DFT results

| compound | space group | system | theory | remark | result | experiment |
|---|---|---|---|---|---|---|
| MgNiP | #139 | - | DFT-PBEsol | without LO-TO splitting | highest optical phonon frequency at Γ 369 cm^-1 | - |
| Sn3Pb2Si3 | P3m1 | - | DFT (r2SCAN) | - | mean atomic volume 30.5 Å^3/atom | - |
| CuAl | #131 | - | DFT (r2SCAN) | - | phonon resistivity ρ_ph perpendicular to c at T = 300 K 8.032 μΩ-cm; ρ_c (phonon-limited, 300 K) 5.101 μΩ-cm; electron-phonon coupling constant λ 0.265; electron MFP at 300 K 17.30 nm | CuAl (C2/m): resistivity 8.7 μΩ cm (295 K); CuAl (body-centered orthorhombic): resistivity 11.4 μΩ cm |
| LaSiAl3 | #107 | - | hybrid DFT (HSE06) | - | formation energy per atom -0.42 eV atom⁻¹ | - |
| LiBaAlSb2 | #119 | - | DFT-PBEsol | - | G_H 21.63 GPa; polycrystalline Young's modulus (Hill) 55.15 GPa; elastic stiffness constant C11 86.32 GPa; elastic stiffness constant C12 13.35 GPa; elastic stiffness constant C13 25.79 GPa; elastic stiffness constant C33 65.14 GPa | - |
| NaBaSb | #216 | - | PET-OMat-S (machine-learned potential) | - | lattice thermal conductivity (κ_xx + κ_yy + κ_zz)/3 at 300 K 1.190 W/(m K); direction-averaged lattice contribution to the thermal conductivity at 300 K with every element isotopically pure 1.192 W/(m K) | - |
| InAlO3 | #36 | - | SevenNet-l3i5+D3(BJ) (machine-learned potential) | - | incompressibility 64 GPa | - |
| Re2FeSn3 | #65 | same cell size and shape as Mn2FeSn3 | DFT-PBEsol | - | lowest zone-center optical phonon frequency (negative if imaginary) 49.00 cm^-1 | - |
| InNbS4 | #13 | - | r2SCAN+D3(BJ)-ATM | doubtful | static dielectric constant 65.3 | - |
| C15 TiCo2 | - | +1% biaxial strain parallel to (110) | rSCAN | - | electronic density of states near the Fermi level (within about 0.2 eV) 1.363 states/eV per atom | - |
| ordered Si1.5Ge0.5C3 | #8 | -1.5% biaxial strain parallel to (100) | PET-MAD-S 1.6 (machine-learned potential) | - | mean atomic volume 9.8 Å^3/atom | - |
| YRu2GeSi | #107 | - | DFT-PBEsol | - | mean atomic volume 16.8 Å^3/atom | - |
| MoZnInF6 | #149 | - | DFT-PBEsol | - | lowest zone-center optical phonon frequency (negative if imaginary) 57.83 cm^-1 | - |
| TiWTaC3 | #156 | - | DFT-PBEsol | without LO-TO splitting | highest optical phonon frequency at Γ 670 cm^-1 | - |
| NaSe | #194 | same cell size and shape as NaS | DFT (r2SCAN) | - | calculated band gap 0.00 eV | - |
| V3WRu2 | P4/mmm | - | PET-OMAD-S (machine-learned potential) | - | elastic stiffness constant C44 95.99 GPa; polycrystalline Poisson's ratio ν (Hill average) 0.330; polycrystalline longitudinal sound velocity 5.813 km s⁻¹; shear sound speed (polycrystalline) 2.931 km s⁻¹; Debye temperature Θ_D from the average sound velocity 411.1 K | - |
| MgHfIrZn | F-43m | - | DFT-PBEsol | without LO-TO splitting | highest optical phonon frequency at Γ 284 cm^-1 | - |
| WFe3Si2 | P4/mmm | -0.75% uniaxial strain along [100] | LDA (VWN) | - | electronic density of states near the Fermi level (within about 0.2 eV) 0.558 states/eV per atom | - |
| ordered Sr0.25Ca0.75RuP | #107 | - | DFT (r2SCAN) | - | calculated band gap 0.00 eV | - |
| MgZnO2 | P3m1 | +1.5% uniaxial strain along [0001] | DFT-PBEsol | - | strain energy E_s 0.784 meV/atom; applied uniaxial stress (σ > 0 for tension) 1.754 GPa | - |
| TaNbCo3Ag | #160 | - | DFT-PBEsol | - | formation energy per atom 0.13 eV atom⁻¹ | - |
| Hf5In | #123 | - | DFT (LDA) | - | formation energy per atom -0.04 eV atom⁻¹ | - |
| ordered Sr0.5Ca0.5O | #123 | (1,1) superlattice | PET-MAD-S 1.6 (machine-learned potential) | - | mean atomic volume 15.7 Å^3/atom | - |
| Ge3Si11 | #160 | - | DFT (r2SCAN) | - | directionally averaged hole effective mass (harmonic mean) 0.193 mₑ | - |